Task: estimate the GGA-PBEsol result for cubic Ag1 Cu3 N1 in Pm-3m.
Answer: density ρ 8.837 g/cm^3, average distance from each atom to its closest neighbor 2.104 Å, lattice constant a 3.887 Å and average distance from the Cu site to its 2 nearest neighbors 1.943 Å
As measured, Ag1 Cu3 N1 (Pm-3m) has a = 3.98 Å (film, X-ray diffraction).

Task: estimate the GGA-PBE result for TiNbC2 in R-3m.
Answer: density ρ 6.373 g/cm^3, average distance from each atom to its closest neighbor 2.198 Å, lattice constant a 3.122 Å, unit-cell parameter c 15.26 Å and average distance from the Ti site to its 6 nearest neighbors 2.190 Å

Q: What does GGA-PBEsol give for tetragonal Cu1 Si4 Ti2 Zn1 in P-4m2?
A: The density ρ is 5.161 g/cm^3, the average distance from each atom to its closest neighbor is 2.517 Å, the lattice constant a is 3.563 Å, the unit-cell parameter c is 8.540 Å and the average distance from the Ti site to its 12 nearest neighbors is 2.717 Å.

Task: estimate the GGA-PBE result for CdZn2Te3 in Cm (Cm order with 39% unlike pairs).
Answer: density ρ 5.466 g/cm^3, average distance from each atom to its closest neighbor 2.707 Å, lattice constant a 16.54 Å, lattice parameter b 4.462 Å, unit-cell parameter c 10.71 Å and interaxial angle β in the conventional cell 105.7 deg

Task: estimate the GGA-PBE result for orthorhombic Hg1 Mn2 S3 in Imm2 (alternating spin-up and spin-down (001) planes).
Answer: density ρ 4.928 g/cm^3 and average distance from each atom to its closest neighbor 2.404 Å

Q: What does GGA-PBE give for trigonal Ge4 Pb1 Si3 in P3m1?
A: The density ρ is 4.952 g/cm^3, the average distance from each atom to its closest neighbor is 2.462 Å, the lattice constant a is 4.068 Å, the unit-cell parameter c is 13.62 Å and the average distance from the Pb site to its 4 nearest neighbors is 2.688 Å.

Task: estimate the GGA-PBE result for V6GeSi in Pm-3 (+1% uniaxial strain along [001]).
Answer: density ρ 6.345 g/cm^3, average distance from each atom to its closest neighbor 2.391 Å, shortest V nearest-neighbour distance 2.275 Å, longest V bond length in the first coordination shell 2.924 Å and mean strain normal to the load axis -0.335 %

Task: estimate the GGA-PBEsol result for orthorhombic ordered Al<sub>0.4</sub>Sc<sub>0.6</sub>N in Immm.
Answer: density ρ 4.258 g/cm^3, average distance from each atom to its closest neighbor 2.106 Å, lattice constant a 3.034 Å, lattice parameter b 4.389 Å, unit-cell parameter c 15.16 Å and average distance from the Al site to its 6 nearest neighbors 2.107 Å

Task: estimate the GGA-PBE result for trigonal ordered Si<sub>0.5</sub>Ge<sub>0.5</sub> in P3m1.
Answer: density ρ 3.808 g/cm^3, average distance from each atom to its closest neighbor 2.415 Å, lattice constant a 3.959 Å, unit-cell parameter c 9.705 Å and average distance from the Ge site to its 4 nearest neighbors 2.436 Å

Q: What does GGA-PBEsol give for orthorhombic As1 Ga3 Sb2 in Imm2?
A: The density ρ is 5.509 g/cm^3, the average distance from each atom to its closest neighbor is 2.521 Å, the lattice constant a is 4.224 Å, the lattice parameter b is 12.65 Å, the unit-cell parameter c is 5.951 Å and the average distance from the Ga site to its 4 nearest neighbors is 2.584 Å.

Q: What does GGA-PBEsol give for Sc2AlN3 in P-3m1?
A: The density ρ is 3.620 g/cm^3, the average distance from each atom to its closest neighbor is 2.031 Å, the lattice constant a is 3.614 Å, the unit-cell parameter c is 12.89 Å and the average distance from the Sc site to its 4 nearest neighbors is 2.111 Å.

Q: What does GGA-PBE give for orthorhombic ordered Sn<sub>0.5</sub>Si<sub>0.5</sub>O<sub>2</sub> in Cmmm?
A: The density ρ is 5.719 g/cm^3, the average distance from each atom to its closest neighbor is 1.853 Å, the lattice constant a is 6.326 Å, the lattice parameter b is 6.503 Å, the unit-cell parameter c is 2.976 Å and the average distance from the Sn site to its 6 nearest neighbors is 2.057 Å.

Task: estimate the GGA-PBEsol result for tetragonal Ag1 Pt2 Ti1 in P4/mmm.
Answer: density ρ 14.85 g/cm^3, average distance from each atom to its closest neighbor 2.764 Å, lattice constant a 4.001 Å, unit-cell parameter c 3.814 Å and average distance from the Pt site to its 12 nearest neighbors 2.786 Å

Q: What does LDA give for rhombohedral ScAlO<sub>3</sub> (scandium aluminate) in R-3?
A: The density ρ is 4.098 g/cm^3, the average distance from each atom to its closest neighbor is 1.902 Å, the lattice constant a is 4.987 Å, the unit-cell parameter c is 13.54 Å and the average distance from the Al site to its 6 nearest neighbors is 1.916 Å.
In the lab, ScAlO3 (perovskite, Pnma) shows a density of 4.28 g/cm³.

Q: What does GGA-PBEsol give for monoclinic C1 Hf1 N2 Nb2 in C2/m?
A: The density ρ is 10.17 g/cm^3, the average distance from each atom to its closest neighbor is 2.186 Å, the lattice constant a is 5.428 Å, the lattice parameter b is 9.520 Å, the unit-cell parameter c is 5.400 Å and the interaxial angle β in the conventional cell is 108.8 deg.

Q: What does LDA give for isoferroplatinum (Pt<sub>3</sub>Fe) (remark: not the ground state)?
A: The density ρ is 18.91 g/cm^3, the average distance from each atom to its closest neighbor is 2.710 Å, the lattice constant a is 3.832 Å and the average distance from the Pt site to its 12 nearest neighbors is 2.710 Å.
When it is measured, the density is 18.42 g/cm³ (isoferroplatinum, calculated from X-ray cell) and a = 3.866 Å (isoferroplatinum).

Task: estimate the GGA-PBEsol result for rhombohedral ordered AlP<sub>0.8</sub>As<sub>0.2</sub> in R3m.
Answer: density ρ 2.651 g/cm^3, average distance from each atom to its closest neighbor 2.374 Å, lattice constant a 3.895 Å, unit-cell parameter c 47.72 Å and average distance from the Al site to its 4 nearest neighbors 2.386 Å

Task: estimate the LDA result for orthorhombic ordered Sc<sub>0.5</sub>In<sub>0.5</sub>N in Pna2<sub>1</sub>.
Answer: density ρ 5.408 g/cm^3, average distance from each atom to its closest neighbor 2.091 Å, lattice constant a 6.070 Å, lattice parameter b 6.999 Å, unit-cell parameter c 5.430 Å and smallest separation between any indium atom and another atom 2.137 Å

Q: What does GGA-PBEsol give for monoclinic Ge3 Ni4 Pt4 V5 in Pm?
A: The density ρ is 11.75 g/cm^3, the average distance from each atom to its closest neighbor is 2.481 Å, the lattice constant a is 4.674 Å, the lattice parameter b is 4.270 Å, the unit-cell parameter c is 10.56 Å and the interaxial angle β in the conventional cell is 94.53 deg.

Q: What does PBE+D3(BJ) give for 2H-WSSe in P6<sub>3</sub>mc?
A: The density ρ is 8.794 g/cm^3, the average distance from each atom to its closest neighbor is 2.452 Å, the lattice constant a is 3.216 Å, the unit-cell parameter c is 12.44 Å and the average distance from the W site to its 6 nearest neighbors is 2.472 Å.

Task: estimate the GGA-PBE result for Tl2LiFeF6 in P-3m1.
Answer: density ρ 5.936 g/cm^3, average distance from each atom to its closest neighbor 2.188 Å, lattice constant a 6.056 Å, unit-cell parameter c 5.158 Å and average distance from the Tl site to its 12 nearest neighbors 3.142 Å

Task: estimate the rev-vdW-DF2 result for trigonal C1 O1 Pb1 Si1 in P3m1.
Answer: density ρ 7.511 g/cm^3, average distance from each atom to its closest neighbor 1.944 Å, lattice constant a 3.205 Å, unit-cell parameter c 6.542 Å and average distance from the Si site to its 4 nearest neighbors 1.853 Å

Task: estimate the r²SCAN result for tetragonal TaO<sub>2</sub> (tantalum dioxide) in I4<sub>1</sub>/amd.
Answer: density ρ 9.997 g/cm^3, average distance from each atom to its closest neighbor 2.008 Å, lattice constant a 4.016 Å, unit-cell parameter c 8.773 Å and average distance from the Ta site to its 6 nearest neighbors 2.056 Å
When TaO2 (tetragonal, P42/mnm) is measured, the density is 10 g/cm³ (298 K).

Q: What does GGA-PBEsol give for rhombohedral C2 Hf1 Ta1 in R-3m?
A: The density ρ is 13.82 g/cm^3, the average distance from each atom to its closest neighbor is 2.245 Å, the lattice constant a is 3.189 Å and the average distance from the Hf site to its 6 nearest neighbors is 2.286 Å.
Experiment gives Ta0.5Hf0.5C (alloy, rock salt, Fm-3m) a density of 13.6 g/cm³ (X-ray diffraction).